Simulation summary

Sr2CuInO3S (P4/nmm), (001) biaxial strain, ε = +0.8%
functional: SevenNet-0 (machine-learned potential)
mean atomic volume: 17 Å³/atom

thorianite (thorium dioxide), P = 6 GPa
functional: SCAN
calculated minimum direct band gap: 4.992 eV
experimental value: ThO2 (Fm-3m) at ambient pressure: band gap 5.5 eV (approximate)

rhombohedral barium titanate
functional: r2SCAN+D3(BJ)-ATM
direction-averaged optical dielectric constant: 5.331
polarization-averaged long-wavelength refractive index: 2.309
signed birefringence (nε − nω): -0.099
experimental value: BaTiO3 (P4mm): electronic permittivity 5.76 (square of refractive index), refractive index 2.365 (at 546 nm), size of the birefringence 0.097 (single crystal, at 450 nm)

ordered Sn0.5Ge0.5 (P63mc), uniaxially strained by +1% along [0001]
functional: GGA-PBEsol
mean atomic volume: 29 Å³/atom

In2Al5P4As3 (R3m)
functional: DD-PBE0
calculated band gap Eg: 1.4 eV

Sr2BiSbO6 (R-3)
functional: GW (G0W0 from HSE06)
calculated band gap Eg: 3.9 eV

ScTi7 (P-6m2)
functional: r²SCAN
mean atomic volume: 18 Å³/atom

RuPtO4 (Cmmm), -2.4% biaxial strain in the (001) plane
functional: r²SCAN
calculated band gap Eg: 0.0 eV

BaBePH (P3m1)
functional: GGA-PBEsol
average electron effective mass: 1.71 mₑ

PtPdNi4 (F-43m)
functional: MACE-MPA-0 (machine-learned potential)
formation enthalpy: 0.0 eV per atom

BaAg2GeSSe3 (P1), uniaxially strained by -2% along [100]
functional: PET-OMat-S (machine-learned potential)
mean atomic volume: 27 Å³/atom

InGa2Sb3 (C222)
functional: PET-MAD-S 1.6+D3(BJ) (machine-learned potential)
formation enthalpy: -0.2 eV per atom

HfFe5 (F-43m), at 5 GPa
functional: HSE
calculated band gap Eg: 0.0 eV

Ga3AlP3N (Amm2)
functional: r²SCAN
remark: without LO-TO splitting
highest phonon wavenumber at q = 0 (without LO–TO splitting): 473 cm⁻¹

RbKNaSb (P63mc)
functional: DFT-LDA
remark: without LO-TO splitting
highest phonon wavenumber at q = 0 (without LO–TO splitting): 158 cm⁻¹

BeCd2ZnTe4 (I-4)
functional: MS-B86bl
orientationally averaged effective hole mass (harmonic average): 0.237 mₑ

ZrPtGe2 (P4/nmm)
functional: GGA-PBEsol
mean atomic volume: 17 Å³/atom

ordered Sn0.125Si0.875 (P3m1), (0001) biaxial strain, ε = +1.2%
functional: r²SCAN
lattice constant a: 3.972 angstrom
lattice parameter c: 13.00 angstrom
mass per unit volume: 2.947 g/cc
mean nearest-neighbour (NN) spacing: 2.395 angstrom
d_min(Sn–first shell): 2.513 angstrom
longest Sn–X distance (X = first-shell neighbor): 2.602 angstrom

CaMg5Sb4 (P-3m1)
functional: GGA-PBEsol
C33: 74.54 GPa
C44: 20.34 GPa
Poisson's ratio (Voigt–Reuss–Hill average): 0.287
polycrystalline longitudinal sound velocity: 4.263 km/s
S-wave velocity of the polycrystalline material: 2.328 km/s
θD from the mean sound velocity: 258.1 K

magnesium tantalate (MgTa2O6) (C2/m)
functional: GGA-PBEsol
remark: without LO-TO splitting
highest phonon wavenumber at q = 0 (without LO–TO splitting): 853 cm⁻¹

magnesium cyanamide (MgCN2) (P63/mmc)
functional: r²SCAN
lowest zone-center optical phonon frequency (negative if imaginary): 38.16 cm⁻¹
average κL at room temperature: 24.36 W m-1 K-1
lattice contribution to the thermal conductivity normal to the c axis at room temperature: 24.02 W m-1 K-1
c-axis lattice thermal conductivity at room temperature: 25.05 W m-1 K-1
orientation-averaged phonon thermal conductivity at room temperature for isotopically pure material: 25.21 W m-1 K-1

Hf4GaSi (I422)
functional: BEEF-vdW
formation enthalpy: -0.6 eV per atom

Na2Fe2OSe2 (I4/mmm)
functional: HSE
maximum local spin moment: 3.509 μB
experimental value: ordered moment 3 μB (powder, for Fe, 57Fe Mössbauer hyperfine field extrapolated to 0 K)

PbCdSn2Sb4 (I-4)
functional: PET-OMat-S (machine-learned potential)
remark: without LO-TO splitting
highest phonon wavenumber at q = 0 (without LO–TO splitting): 155 cm⁻¹

TaVSi2As2 (P4mm)
functional: HSE
DOS near EF (about ±0.2 eV): 0.182 states/eV per atom

Pt5Ga (P-62m)
functional: r²SCAN
formation enthalpy: -0.2 eV per atom

CSi7 (Cm)
functional: GFN1-xTB (tight binding)
calculated band gap Eg: 0.0 eV

CdLaSn (P63/mmc)
functional: HSE
DOS near EF (about ±0.2 eV): 0.498 states/eV per atom
Hill-averaged shear modulus GH: 35.84 GPa
VRH-averaged elastic modulus E: 89.20 GPa
C11: 117.6 GPa
C12: 30.83 GPa
C13: 45.42 GPa

ordered AuBr0.5I0.5 (P-421m), P = 0.5 GPa
functional: rVV10
mean atomic volume: 30 Å³/atom

TiNb2Co (Imm2)
functional: GGA-PBEsol
net magnetic moment μ: 0.1 μB/atom

Na2Li2SrP2 (R-3m)
functional: PET-MAD-S 1.6 (machine-learned potential)
B0: 36 GPa

Cs2Rb2AuBr3 (Cmmm)
functional: PBE0
calculated band gap Eg: 4.6 eV